## ScNiGa in P6$_{3}$/mmc
DFT (PBEsol) results
volume: 15 Å³ per atom

## IrSi in P2$_{1}$/c
HSE12s results
volume: 13 Å³ per atom
experiment: IrSi (Pnma): volume = 13.99 Å³/atom (diffraction)

## TlCdInI$_{5}$Br in P1
DFT (PBEsol) results
hole mass (harmonic mean over directions): 0.748 m_e
shear modulus (Hill average): 5.78 GPa
Young's modulus (Hill average): 15.46 GPa
highest zone-centre vibration of the computed cell: 152.6 cm⁻¹
energy of mixing from TlCdInBr6 and TlCdInI6 in the P312 structure: 0.287 meV/atom
Poisson's ratio (Hill average): 0.336

## In2AlAs3 in Cm
DFT-LDA results
volume: 21 Å³ per atom

## Co3NiSi8 in Pm-3m, +4.5% biaxial strain in the (110) plane
GFN1-xTB (tight binding) results
volume: 14 Å³ per atom

## ordered Mg$_{0.75}$Cd$_{0.25}$S in P$\bar{4}$3m, uniaxially strained by -1.5% along [001]
HSE06 hybrid DFT results
calculated smallest direct gap: 3.727 eV

## powellite (CaMoO$_{4}$), uniaxially strained by -1.5% along [110]
DFT (PBEsol) results
remark: without LO-TO splitting
top optical phonon: 881 cm⁻¹
experiment: unstrained CaMoO4 (I41/a): highest zone-centre phonon = 879 cm⁻¹ (spontaneous Raman)

## 1T-VS$_{2}$ in P$\bar{3}$m1, +2.25% [11$\bar{2}$0]/[0001] shear strain
HSE06+D3(BJ) results
net moment: 0.3 μB per atom